{"formula": "Hf5Co4Pd", "sg": "P4/mmm, no. 123", "xc": "DFT (PBEsol)", "ΔHf [eV atom⁻¹]": -0.43}
{"formula": "Co3CdN", "sg": "Pm-3m", "xc": "HSE06 hybrid DFT", "highest spin moment of any atom [μB]": 1.405}
{"formula": "Ni3V2O8", "sg": "Cmce, no. 64", "case": "Mo on the vanadium site (Mo_V), 1 of 4 replaced", "xc": "PBEsol+SOC", "cell spin magnetic moment [μB]": 10.99, "highest spin moment of any atom [μB]": 1.456, "magnitude of the largest atomic orbital magnetic moment [μB]": 0.139}
{"formula": "CuIn2S2Se2", "sg": "C2", "case": "neutral S vacancy, 35-atom cell, from the pure elements", "xc": "PET-OMat-S (machine-learned potential)", "ΔEf [eV]": 0.70}
{"formula": "ordered In0.5Al0.5S(010)", "sg": "Ima2, no. 46", "case": "4.5 Å thick", "xc": "DFT (PBEsol)", "VBM depth below vacuum [eV]": 5.36}
{"formula": "Y3PtAuAgIn3", "sg": "P3, no. 143", "case": "neutral interstitial Pt (Pt_i), 27-atom simulation cell", "xc": "r2SCAN+D3(BJ)-ATM", "N(E) within ~0.4 eV of EF [states/eV per atom]": 0.384}
{"formula": "La4Sn3", "sg": "I-43d, no. 220", "case": "Al on the Sn site (AlSn), 1 of 12 replaced", "xc": "r2SCAN meta-GGA", "N(E) within ~0.4 eV of EF [states/eV per atom]": 0.563}
{"formula": "TaNb2Si4Ge2", "sg": "P1, no. 1", "xc": "OFR2", "ΔHf [eV atom⁻¹]": -0.42}
{"formula": "Na2ZrCl6", "sg": "R-3", "case": "sheet, 4 layers", "xc": "HSEsol", "calculated band gap [eV]": 4.93}
{"formula": "BaAgSbSe3", "sg": "P21/m, no. 11", "case": "Bi on the Sb site (BiSb), 1 of 4 replaced", "xc": "r2SCAN meta-GGA", "cell parameter a [angstrom]": 8.705, "lattice parameter b [angstrom]": 4.296, "unit cell dimension c [angstrom]": 9.528, "mean dopant–neighbour distance over the 6 closest atoms [angstrom]": 2.958, "relative change in volume per atom [%]": 0.765}
{"formula": "W5Ir4Ni(110)", "sg": "P4/mmm, no. 123", "case": "5.8 Å thick", "xc": "r2SCAN meta-GGA", "mean distance to the closest neighbouring atom [angstrom]": 2.662, "film thickness (nucleus to nucleus) [angstrom]": 3.851, "shortest interatomic distance [angstrom]": 2.508}
{"formula": "NbMoSe3Te", "sg": "Pmn21, no. 31", "xc": "rVV10", "ΔHf [eV atom⁻¹]": -0.56}
{"formula": "Zr2TiC3", "sg": "I4/mmm, no. 139", "case": "vanadium on the Ti site, 1 of 5 replaced", "xc": "HSE06 hybrid DFT", "substitution energy [eV]": 1.32}
{"formula": "Mg3Cd3Se5Te", "sg": "P3m1, no. 156", "case": "I on the Se site (ISe) (site 5 of 5), 1 of 20 replaced", "xc": "rVV10", "remark": "doubtful: it includes the strain energy of another functional's geometry", "substitution energy [eV]": 1.01}
{"formula": "Fe4CoAl2", "sg": "R-3m", "case": "(0001) surface, 11.5 Å film", "xc": "PBEsol+DMFT", "largest screened d-shell local moment in the paramagnetic phase [μB]": 2.481, "max. instantaneous d moment [μB]": 2.716}
{"formula": "WMo2S3Te3", "sg": "Cm, no. 8", "xc": "HISS", "calculated lowest direct bandgap [eV]": 1.377, "directionally averaged hole effective mass (harmonic mean) [m₀]": 0.777}
{"formula": "rock-salt CaO", "xc": "DFT (PBEsol)", "average volume per atom [Å³ per atom]": 13.5, "observed": "volume = 13.92 Å³/atom (300 K, diffraction)"}
{"formula": "TaRhCu4", "sg": "F-43m, no. 216", "case": "Ir on the Rh site (IrRh), 1 of 4 replaced", "xc": "r2SCAN-L", "N(E) within ~0.4 eV of EF [states/eV per atom]": 0.394}
{"formula": "Ti4Nb4Ir(100)", "sg": "I4/mmm, no. 139", "case": "9.6 Å thick", "xc": "HSE06 hybrid DFT", "remark": "doubtful: it includes the strain energy of another functional's geometry", "γ_surf [J/m2]": 1.93}
{"formula": "V4GeSiN2", "sg": "P-6m2", "case": "(11-20) surface, 7.3 Å film", "xc": "DFT-LDA", "calculated band gap [eV]": 0.00}
{"formula": "ordered SnPtS3.5Te0.5", "sg": "Cm, no. 8", "case": "neutral S vacancy (VS) (site 5 of 5), supercell size: 24 atoms, reference: pure elements", "xc": "r2SCAN meta-GGA", "ΔEf [eV]": 2.19}
{"formula": "ordered Ga0.5Al0.5As0.5Sb0.5(100)", "sg": "Pmm2, no. 25", "case": "10.5 Å thick", "xc": "HISS", "remark": "doubtful: it includes the strain energy of another functional's geometry", "γ_surf [J/m2]": 0.72}
{"formula": "Zr2VCo3", "sg": "R-3m, no. 166", "case": "neutral vanadium on the Zr site, 24-atom simulation cell", "xc": "DFT-LDA", "N(E) within ~0.4 eV of EF [states/eV per atom]": 1.100, "spin polarization P close to the Fermi level [%]": 1.23, "cell spin magnetic moment [μB]": 0.881, "highest spin moment of any atom [μB]": 0.598}
{"formula": "KAgCO3", "sg": "Ibca, no. 73", "xc": "HSE06 hybrid DFT", "calculated widest DOS gap near the Fermi level EF [eV]": 3.830, "calculated ε(lowest unoccupied) − ε(highest occupied) [eV]": 3.830}